Cs9Tl4O3 (I23): theory against experiment

### Volume
| source | value | notes |
|---|---|---|
| DFT (r2SCAN) | 38.64 Å³/atom | calculated |
| measured | 37.36 Å³/atom | 298 K, diffraction |